Compound & Symmetry & experimental value & Theory & Mean atomic volume [Å3/atom] \\
\hline
BiRhS & No. 29 & - & r2SCAN+D4 & 19.6 \\
TbPb2Bi & No. 123 & - & r2SCAN+rVV10 & 28.8 \\
FeP4 & No. 14 & FeP4 (C2221): volume 14.13 Å³/atom (diffraction) & DFT-r2SCAN & 14.3 \\
Sr2BiTaO6 & P21/c & - & DFT-HSE06 & 14.6 \\
RbGeBr3 & No. 161 & RbGeBr3 (Pna21): volume 34.80 Å³/atom (diffraction) & r2SCAN+rVV10 & 33.5 \\
BiSeCl & No. 62 & - & r2SCAN+D4 & 31.1 \\
AgGdTe2 & No. 156 & - & DFT-r2SCAN & 32.3 \\
Sb2O2Te & No. 42 & - & DFT-r2SCAN & 22.9 \\